## Li2NH (space group Cmcm)
r²SCAN+rVV10 results
net magnetization: 0.00 μB/atom

## triclinic Y2O2(SeO3) (space group P-1, No. 2)
r2SCAN meta-GGA results
crystal density: 4.52 g/cm^3
energy above the convex hull of competing phases: 21 meV/atom
cohesive energy: 5.90 eV atom⁻¹

## monoclinic Sc2SeS2 (space group C2/m, No. 12)
r²SCAN+D4 results
heat of formation: -2.14 eV atom⁻¹

## tetragonal lead tetrafluorostannate
r2SCAN meta-GGA results
crystal density: 6.84 g/cm^3
energy above the convex hull of competing phases: 4 meV/atom
cohesive energy: 4.09 eV atom⁻¹
lab value: density = 6.57 g/cm³ (tetragonal, X-ray density)

## orthorhombic CaThSi3 (space group Cmcm, No. 63)
r²SCAN+rVV10 results
mean atomic volume: 21.4 Å3/atom

## trigonal TlLuTe2 (space group P-3m1, No. 164)
r²SCAN+rVV10 results
heat of formation: -1.13 eV atom⁻¹

## cubic ordered LiBr0.25Cl0.75 (space group P-43m, No. 215)
r2SCAN meta-GGA results
net magnetization: 0.00 μB/atom

## orthorhombic La2Ni2As (space group Cmcm, No. 63)
r²SCAN+rVV10 results
crystal density: 7.21 g/cm^3
cohesive energy: 5.01 eV atom⁻¹
electronic DOS g(E_F): 0.557 per eV per atom

## recoiling thallium atom in −1.6%-strained InP
VASP (LDA) results
E_d: 11.1 eV
formation energy E_f of the Frenkel pair: 4.79 eV
barrier for return to the original site: 0.412 eV
relaxation volume of the defect pair: -13.6 Å³

## SiC (polytype 4H, dopant Al, dopant concentration 10^20.2/cm³, growth temp. 1800 °C, anion share 0.8)
VASP (PBEsol with hybrid band edges) results
log₁₀ of the free-hole density n_h in cm⁻³: 17.50
thermodynamic supersaturation: 0.281 eV

## (0001)-oriented rhombohedral ThZnAsN surface (space group R-3m, No. 166)
DD-RSH-CAM, with the vacuum from r²SCAN+rVV10 results
ionization energy (IE) calculated with the DD-RSH-CAM hybrid functional: 4.52 eV
DD-RSH-CAM electron affinity: 3.05 eV

## monoclinic LiSr2Cu3Se4 (space group P21/m, No. 11)
r²SCAN+rVV10 results
net magnetization: 0.00 μB/atom

## hexagonal BaSnGe3O9 (space group P-6c2, No. 188)
r2SCAN meta-GGA results
mean atomic volume: 15.3 Å3/atom
lab value: volume = 15.04 Å³/atom (diffraction)

## orthorhombic AgCuS (copper silver sulfide) (space group Cmcm, No. 63)
r2SCAN meta-GGA results
theoretical bandgap: 0.42 eV
lab value: AgCuS (room-temperature orthorhombic (beta), Cmc21): band gap = 1.25 eV (powder, 300 K, diffuse reflectance)

## trigonal Cd2Br3 (space group P-3m1, No. 164)
r²SCAN+rVV10 results
theoretical minimum direct band gap: 2.78 eV

## tetragonal yttrium oxide chloride, face: (0 0 1)
r2SCAN meta-GGA results
surface energy weighted by Wulff facet area fractions: 0.37 J m-2
Wulff area fraction of the main facet family: 68 %
flatness of the minimum-surface-energy crystal shape: 5.09
crystal elongation from the Wulff construction: 1
sphericity Ψ of the equilibrium particle shape: 0.62
5 nm particle formation energy: -3.348 eV atom⁻¹

## PmPdAs (space group P63/mmc), (10-12) surface
r2SCAN meta-GGA results
surface energy per unit area: 1.06 J m-2

## trigonal PdRhTe2 (space group P-3m1, No. 164)
BEEF-vdW results
crystal density: 8.85 g/cm^3
electronic DOS g(E_F): 0.61 per eV per atom

## orthorhombic Na2ZrF6 (disodium hexafluorozirconate) (space group Immm, No. 71)
r2SCAN meta-GGA results
heat of formation: -3.60 eV atom⁻¹

## Rh(111), 250 °C, 100 Pa
Our DFT code (PBE) results
remark: counted from water less hydrogen
energy of adsorbed oxygen: 0.68 eV

## monoclinic CsCu3O2 (space group P21/m, No. 11)
r²SCAN+rVV10 results
crystal density: 4.67 g/cm^3
energy above the convex hull of competing phases: 74 meV/atom
cohesive energy: 3.89 eV atom⁻¹

## K2Pt7 (space group R-3m), (10-11) surface
r2SCAN meta-GGA results
surface energy per unit area: 1.07 J m-2

## Sr2PdO3 (space group Immm)
r²SCAN+rVV10 results
net magnetization: 0.00 μB/atom

## orthorhombic LaPt (space group Cmcm, No. 63)
r2SCAN meta-GGA results
mean atomic volume: 25.3 Å3/atom